When sodium palladium oxide (NaPd₂O₃) (R-3m, no. 166) is calculated with DFT (PBE), the density is 5.148 g/cm³, the mean distance to the nearest neighbour is 2.118 Å, the lattice constant a is 6.147 Å, the lattice constant c is 16.79 Å and the mean distance from Na to its 6 nearest neighbours is 2.499 Å.
When the (11-20) surface plane of Hg₅SSe₂Te₂ (R3m, no. 160) (6.6 Å film) is calculated with DFT (PBEsol), the mean distance to the nearest neighbour is 2.624 Å, the distance between the film's outermost nuclei is 5.095 Å and the shortest distance between two atoms is 2.465 Å.
We ran rev-vdW-DF2 on neutral Mo on the S site (site 3 of 3) in ordered MoS₁.₅Se₀.₅ (P3m1, no. 156) (24-atom cell, from the pure elements) and found that its defect formation energy is 5.31 eV.
When the (010) surface plane of AlGa₃P₂As₂ (Cm, no. 8) (9.8 Å film) is calculated with HSE06@PBE, the calculated smallest direct gap is 1.968 eV.
We ran MACE-MPA-0 (machine-learned potential) on the (101) surface of BaCr2As2 (I4/mmm) (11.5 Å film) (remark: not the ground state) and found that its surface energy is 0.89 J/m2.
When t-selenium is calculated with rVV10, the volume is 26.8 Å³/atom. In the lab, Se (P3121) shows a volume of 26.10 Å³/atom (diffraction).
When Sn3Si4Ge7 (Cm) is calculated with MACE-MPA-0 (machine-learned potential), the energy of formation is 0.06 eV/atom.
We ran DFT (PBEsol) on the (11-20) surface plane of scandium indium oxide (ScInO₃) (R3c, no. 161) (5.4 Å film) and found that its ionization energy is 6.56 eV.
We ran DFT (PBE) on rubidium palladium telluride (Rb₂Pd₃Te₄) (Fddd, no. 70) and found that its calculated band gap is 0.51 eV.
When the (110) surface plane of intermetallic TaWMo (Fmm2, no. 42) (5.3 Å film) is calculated with RPBE, the density of states within about 0.2 eV of the Fermi level is 1.077 states/eV per atom.
We ran HSE06@PBE on the (11-20) surface of GaAlN2 (P3m1) (6.3 Å film) and found that its ionization energy is 6.73 eV.
When F substituting for O (next to 2 Hf and 1 Nb) in TiHf2NbO8 (C2/m) (6.25% F) is calculated with r2SCAN meta-GGA (remark: doubtful), the density of states within about 0.4 eV of the Fermi level is 0.421 states/eV per atom.
We ran vdW-DF-cx on Ga2Al2AsSb3 (Cm) and found that its volume is 28.1 Å³/atom.
We ran DFT (PBE) on titanium carbide (Ti₈C₅) (R-3m, no. 166) and found that its lattice constant a is 6.135 Å and its lattice constant c is 14.88 Å. When it is measured, a = 6.115, c = 14.9 Å (trigonal ordered).
We ran DFT (PBEsol) on the (110) surface of rock-salt AgCl (Fm-3m) (15.4 Å film) and found that its surface energy is 0.38 J/m2.
When a P atom occupying a Te lattice site (next to 6 Ge) in Ge₂SbAlTe₅ (P3m1, no. 156) (1 in 20) is calculated with rev-vdW-DF2, the substitution energy is 0.69 eV.
When cadmium bismuth oxide (CdBi₂O₆) (Pmn2₁, no. 31) is calculated with SCAN (remark: doubtful: the gap is so narrow that the bands may be inverted), the hole mass (harmonic mean over directions) is 2.497 m_e.
When a sheet of Sb4TeS5 is calculated with DFT-LDA (remark: doubtful), the ionization energy is 5.24 eV.
We ran PET-OMat-S (machine-learned potential) on Sc2GaN3 (Immm) and found that its shear modulus (Hill average) is 113.0 GPa, its Young's modulus (Hill average) is 283.8 GPa, its Poisson's ratio (Hill average) is 0.256, its longitudinal speed of sound in a polycrystal is 8.254 km/s, its transverse speed of sound in a polycrystal is 4.725 km/s and its elastic Debye temperature is 702.1 K.
We ran DFT-LDA on arsenic triiodide (R-3, no. 148) and found that its bulk modulus is 28 GPa.
When the neutral Ti vacancy (site 2 of 3) in barium strontium titanium oxide (Ba₂SrTi₃O₉) (P4mm, no. 99) (30-atom cell, from the pure elements) is calculated with DFT-LDA, the defect formation energy is 15.60 eV.
When the (111) surface plane of germanium (13.3 Å film, hydrogen-capped) is calculated with DFT (PBE), the ionization energy is 4.44 eV.
We ran RPBE on GaInPAs (Pmn2₁, no. 31) and found that its volume is 25.8 Å³/atom.
We ran PET-MAD-S 1.6 (machine-learned potential) on cesium rubidium barium iodide (Cs₃RbBa₄I₁₂) (Pm, no. 6) and found that its volume is 49.6 Å³/atom.